ordered Hf<sub>0.5</sub>Zr<sub>0.5</sub>O<sub>2</sub> [P2<sub>1</sub>, No. 4] was studied in HSE06@PBE, where its computed E<sub>g</sub> equals 6.06 eV.
NbTi<sub>3</sub>C<sub>4</sub> [P-43m, No. 215] (uniaxial ε_[110] = +2%, ε<sub>⊥</sub> = 0) was studied in GGA-PBE, where its computed E<sub>g</sub> equals 0.00 eV.
Within r²SCAN, Ga<sub>2</sub>Sc<sub>8</sub>AlYN<sub>12</sub> [C2/m, No. 12] is found to have a computed E<sub>g</sub> of 0.75 eV.
Experimentally, unstrained ZnSe (wurtzite, P63mc) has a band gap of 2.8 eV (0 K, direct). Within HSE06@PBE, wurtzite zinc selenide (under biaxial strain of +2% in the (0001) plane) is found to have a computed E<sub>g</sub> of 2.02 eV.
Within GGA-PBEsol, gamma-CuTi-type AgZr ((100)-plane biaxial strain: -1.5%, cell clamped out of plane) is found to have a computed E<sub>g</sub> of 0.00 eV.
ordered Sr<sub>0.5</sub>Ca<sub>0.5</sub>TiO<sub>3</sub> [Cmcm, No. 63] was studied in PBEsol0, where its computed E<sub>g</sub> equals 4.12 eV.
Within GGA-PBE, a sheet of Pb<sub>3</sub>SnS<sub>2</sub>Se<sub>2</sub> is found to have a computed E<sub>g</sub> of 1.43 eV.
As measured, LiGaS2 (orthorhombic Pna21) has a band gap of 4.15 eV (single crystal, optical absorption). Within revPBE+D3(BJ), LiGaS<sub>2</sub> (lithium thiogallate) [R3m, No. 160] is found to have a computed E<sub>g</sub> of 0.94 eV.
Within HSE, Pb4SSe3 [Pmmm] is found to have a computed E<sub>g</sub> of 0.80 eV.
Within HSE06@PBE, alpha-NaAlO2 [R-3m] is found to have a computed E<sub>g</sub> of 6.46 eV.
zinc-blende germanium carbide (under biaxial strain of -0.75% in the (110) plane) was studied in WC, where its computed E<sub>g</sub> equals 1.52 eV.
Experimentally, NaTaO3 (perovskite, Pnma) has a band gap of 3.96 eV. NaTaO3 [R3c] was studied in DFT-LDA, where its computed E<sub>g</sub> equals 2.74 eV.